Crystal  Space group  Case  expt.  Functional  Remark  Result
Nb2ZrN3  Immm, no. 71  (001) biaxial strain, ε = -1%  -  PET-MAD-S 1.6 (machine-learned potential)  -  volume 11.2 Å3/atom
K4AsI  I4/mmm, no. 139  -  -  PET-OMAD-S (machine-learned potential)  -  lowest zone-center optical phonon frequency (negative if imaginary) 28.19 cm^-1
AuNiMn2Sb2  R3m, no. 160  (0001) biaxial strain, ε = -0.5%  -  DFT (PBE)  -  εzz (z normal to the (0001) plane) 0.474 %
AlBN2  Cm, no. 8  +3% axial strain in the [010] direction  -  CHGNet 0.3.0 (machine-learned potential)  -  E_strained − E_unstrained 9.461 meV per atom; uniaxial stress (+ tensile, − compressive) 11.61 GPa
Al2GaN3  Cmc21, no. 36  -  Al2GaN3 (alloy, P63mc): band gap 4.87 eV (film, optical transmittance and reflectance)  B3LYP  -  calculated electronic band gap 5.09 eV
Al2GaInSe6  Pm, no. 6  strained +4.5% in shear between [001] and [010]  -  DFT (PBEsol)  -  hole effective mass (harmonic mean over directions) 0.750 m_e; E_strained − E_unstrained 0.385 meV per atom; shear component of the stress tensor 0.096 GPa
Zn2MgSe3  P3m1, no. 156  -  -  DFT (PBEsol)  -  effective mass of electrons 0.11 m_e
CrHf5N6  P4/mmm, no. 123  -  -  DFT (PBE)  doubtful: it includes the strain energy of another functional's geometry  heat of formation -1.62 eV per atom
OsNbLi2O6  R3, no. 146  (0001) biaxial strain, ε = -2.4%  -  SevenNet-0 (machine-learned potential)  -  E_strained − E_unstrained 6.522 meV per atom; mean in-plane normal stress in the tension-positive convention -4.136 GPa
ScSbSe2Te  R3m, no. 160  -  -  r²SCAN+D3(BJ)  -  calculated electronic band gap 0.73 eV
HfTiSe2Te2  -  sheet  -  DFT (PBEsol)  -  density of states N(E) averaged over approximately EF ± 0.2 eV 0.370 states/eV per atom
SnP5  -  nanosheet  -  DFT (PBEsol)  -  heat of formation 0.46 eV per atom
LiCuCl2  R-3m  at 3 GPa  -  DFT (PBE)  -  hole effective mass (harmonic mean over directions) 1.758 m_e
TiNb2Hf2C5  I4mm, no. 107  -  -  DFT (PBEsol)  -  heat of formation -0.85 eV per atom
GeAsSe  -  nanosheet  -  PBE+D3(BJ)  -  IP 5.62 eV
NiRu  P4/mmm, no. 123  -  -  DFT (PBEsol)  -  lowest zone-center optical phonon frequency (negative if imaginary) 186.1 cm^-1